Ti₂N₂S (space group #36); PET-MAD-S 1.6 (machine-learned potential); mean atomic volume 18 Å³/atom
Sr₂ZrPbO₆ (space group #38), lattice fixed to that of Sr₂ZrTiO₆; PBEsol; average nearest-neighbour interatomic distance 2.140 Å; average distance from the Pb site to its 4 nearest neighbors 2.034 Å
Ba2HfZrO6 (space group Fm-3m); PBEsol; D_calc 7.319 g/cm³; average nearest-neighbour interatomic distance 2.253 Å; a-axis lattice constant 8.345 Å; average distance from the Ba site to its 8 nearest neighbors 2.950 Å
Hf3ZrO8 (space group P-4m2); PBEsol; a-axis lattice constant 3.570 Å; unit-cell edge length c 10.30 Å; D_calc 9.544 g/cm³; average nearest-neighbour interatomic distance 2.069 Å
ordered Sn₀.₁Ge₀.₁Si₀.₈ (space group #160); r2SCAN (remark: doubtful: it includes the strain energy of another functional's geometry); formation enthalpy 0.1 eV/atom
carbon, nanosheet, uniaxial ΔL/L_0 = +2.4% along the in-plane direction orthogonal to a shortest lattice vector; SCAN; total energy per atom referenced to zero strain 15.53 meV atom⁻¹; 2D uniaxial stress σ (positive in tension) 8.215 N/m
Sr₂AgAuP₂ (space group #187); optB88-vdW; D(E) averaged from about 0.2 eV below to about 0.2 eV above E_F 0.027 states/eV per atom
2H-copper gallium oxide; SCAN; calculated minimum direct energy gap 2.152 eV [measured: CuGaO2 (Pna21): band gap 1.47 eV (powder, diffuse reflectance absorption edge)]
trirutile cobalt tantalate, magnetic ordering: ferromagnetic; r2SCAN; mean atomic volume 11 Å³/atom [measured: CoTa2O6 (P42/mnm): volume 11.43 Å³/atom (diffraction)]
TiVO₄ (space group #7); PET-OMat-S (machine-learned potential); bulk modulus 172 GPa
holmium diboride (space group #191); PBE; a-axis lattice constant 3.263 Å; unit-cell edge length c 3.856 Å; D_calc 8.712 g/cm³; average nearest-neighbour interatomic distance 2.154 Å [measured: a = 3.273 Å (AlB2 type), density 8.72 g/cm³ (hexagonal)]
TiSiC₂ (space group #156); PET-OMat-S+D3(BJ) (machine-learned potential); lowest q = 0 optical phonon frequency ν_opt (minus sign if imaginary) 52.13 cm-1
BiNb2Ge2Sb (space group P4mm); PET-MAD-S 1.6 (machine-learned potential) (remark: without LO-TO splitting); highest Γ-point phonon frequency 233 cm-1
monoclinic ZrO2 (space group P21/c); PBE; formation enthalpy -3.4 eV/atom [measured: formation enthalpy -3.8023 eV/atom (baddeleyite)]
LiCoNbO4 (space group P4322); LDA; largest atomic spin magnetic moment 2.470 μ_B
PbSi₅N₈ (space group #6); PBEsol; mean atomic volume 11 Å³/atom